## rhombohedral CsKCl2 (space group R-3m), -0.5% (0001) biaxial strain
PBEsol results
average volume per atom: 35.3 A^3/atom

## orthorhombic GaAlB2As4 (space group Pmm2)
rev-vdW-DF2 results
average volume per atom: 18.8 A^3/atom

## hexagonal LaGaGe (space group P-6m2)
PBEsol+SOC results
remark: doubtful
near-Fermi-level density of states (DOS, window half-width ≈ 0.2 eV): 0.272 states/eV per atom

## nickeline (NiAs) (space group P63/mmc)
LDA results
average volume per atom: 13.5 A^3/atom
observed: volume 14.07 Å³/atom (diffraction)

## monoclinic GaAlO3 (space group Cm), [100] axis strained uniaxially by +1.5%
GLLB-SC results
remark: doubtful
m_h* (harmonic average over directions): 4.886 m_0

## cubic Na3CuI4 (space group P-43m)
PW91 results
electron effective mass: 0.30 m_0

## Ru4GeC3 (space group R3m)
PBE results
average volume per atom: 12.9 A^3/atom

## cubic TiPd2Hg (space group Fm-3m)
PBEsol results
near-Fermi-level density of states (DOS, window half-width ≈ 0.2 eV): 0.855 states/eV per atom
⟨v_F⟩: 3.536 10⁵ m/s

## TaWS4, 2D sheet, biaxial in-plane strain ε = +1.2%
PBE results
average nearest-neighbour interatomic distance: 2.444 Å
thickness d from the bottommost to the topmost atom: 3.110 Å
shortest Ta–neighbor distance in the first coordination shell: 2.467 Å
maximum first-shell bond length around tantalum: 2.490 Å

## thiospinel tricobalt tetrasulfide
PBE results
near-Fermi-level density of states (DOS, window half-width ≈ 0.4 eV): 0.610 states/eV per atom

## MoSSe, 2D sheet
WC results
calculated VBM–CBM gap: 1.66 eV

## tetragonal zirconium monosulfide (space group P4/nmm), +2% (100) biaxial strain
PBEsol results
average volume per atom: 17.6 A^3/atom
observed: unstrained ZrS (P4/nmm): volume 19.88 Å³/atom (diffraction)

## rhombohedral CsKBr2 (space group R-3m), pressure: 2 GPa
PBE0@PBE results
calculated VBM–CBM gap: 6.57 eV

## tetragonal TiVO4 (space group I-4m2), [001] axis strained uniaxially by +3.6%
LDA results
total magnetic moment per atom: 0.16 μB per atom

## monoclinic Pt4TiSi3 (space group Pm), -1.6% (010) biaxial strain
PBE results
near-Fermi-level density of states (DOS, window half-width ≈ 0.2 eV): 0.376 states/eV per atom

## orthorhombic bismuth(III) phosphate (space group Cmcm), +1.5% (010) biaxial strain
PBEsol results
average volume per atom: 13.6 A^3/atom
observed: unstrained BiPO4 (P21/m): volume 13.44 Å³/atom (diffraction)